First-principles data

Formula  Space group  Case  measured  Theory  Volume [Å³ per atom]
LaNb2Si2C  P4/mmm, #123  -  -  MACE-MPA-0 (machine-learned potential)  17.7
MgHgPb2As4  I-4  -  -  MACE-MPA-0 (machine-learned potential)  30.4
Sr2SnO4  P42/ncm, #138  +1.2% biaxial strain in the (001) plane  -  r2SCAN  15.2
VMo4Sn  Cmmm, #65  at 1.5 GPa  -  PBEsol  15.5
SnGe3  R3m, #160  -  -  PBEsol  25.7
GaAl3P4  Pmm2, #25  -  -  GFN1-xTB (tight binding)  21.7
Y6PbGe3Si4  P1, #1  -4.5% biaxial strain in the (001) plane  -  MACE-MPA-0 (machine-learned potential)  21.3
6H-ZnS  -  -1% biaxial strain in the (10-10) plane  unstrained ZnS (4-layer polytype, P63mc): volume = 19.81 Å³/atom (diffraction)  PET-OMat-S (machine-learned potential)  20.0
SiN2  Pa-3, #205  +2.4% uniaxial strain along [001]  -  HSE06  7.3
CrV2MoO6  R3  -  -  PBEsol  9.6
Al2B3As3Sb2  Imm2, #44  +2% uniaxial strain along [010]  -  r2SCAN  19.4
MnPtAl  P63/mmc  -  -  LAK  15.3
NdIrAs  I41md, #109  -  -  SevenNet-l3i5 (machine-learned potential)  21.7
Yb2Eu2Bi2O  I4/mmm, #139  +4.5% biaxial strain in the (001) plane  -  MACE-MPA-0 (machine-learned potential)  29.8
Hf5TaVC3  P3m1, #156  at 1.5 GPa  -  PBEsol  15.4
Mn6Si3Ge  R3m, #160  at 3 GPa  -  MACE-MPA-0 (machine-learned potential)  12.7